Calculated properties

Crystal	Space group	Method	Result	experiment
CuCsS	Cmcm	HSE06 hybrid DFT	calculated smallest valence-to-conduction band separation at the same k-point 2.70 eV; crystallographic density D_x 3.24 g/cm3; decomposition energy ΔE_d (compound minus competing phases) 15 meV atom⁻¹	-
MoPbCa2O6	R3	HSE06 hybrid DFT	calculated smallest valence-to-conduction band separation at the same k-point 3.19 eV; calculated band gap with SOC 2.97 eV	-
UGa2O6	P-31m	HSE06 hybrid DFT	calculated smallest valence-to-conduction band separation at the same k-point 3.31 eV	-
ordered Ba0.75Ca0.25F2	Pm-3m	HSE06 hybrid DFT	calculated smallest valence-to-conduction band separation at the same k-point 8.11 eV	-
Y2CaH4O2	Imm2	r2SCANh	calculated smallest valence-to-conduction band separation at the same k-point 3.64 eV; crystallographic density D_x 3.74 g/cm3	-
BeBrCl	C2/m	HSE06 hybrid DFT	calculated smallest valence-to-conduction band separation at the same k-point 7.23 eV	-
Hg2PbF6	P-3m1	HSE06 hybrid DFT	calculated smallest valence-to-conduction band separation at the same k-point 3.87 eV	-
Ba2CdWO6	R3	HSE06 hybrid DFT	calculated smallest valence-to-conduction band separation at the same k-point 4.31 eV; crystallographic density D_x 6.90 g/cm3; decomposition energy ΔE_d (compound minus competing phases) 135 meV atom⁻¹	-
HgIn2S4	Fd-3m	HSE06 hybrid DFT	calculated smallest valence-to-conduction band separation at the same k-point 1.70 eV	smallest direct gap 1.75 eV (optical reflection)
CsNiCl3-type CdCsBr3	-	HSE06 hybrid DFT	calculated smallest valence-to-conduction band separation at the same k-point 4.12 eV	optical gap 4.1 eV (experimental value quoted from earlier work)
WCd2S4Br2	Cm	HSE06 hybrid DFT	calculated smallest valence-to-conduction band separation at the same k-point 2.15 eV	-
ordered CuGaSe1.5S0.5	C2	HSE06 hybrid DFT	calculated smallest valence-to-conduction band separation at the same k-point 1.55 eV; crystallographic density D_x 5.22 g/cm3; decomposition energy ΔE_d (compound minus competing phases) 5 meV atom⁻¹	CuGaSe1.5S0.5 (alloy, I-42d): optical gap 1.67 eV (absorption)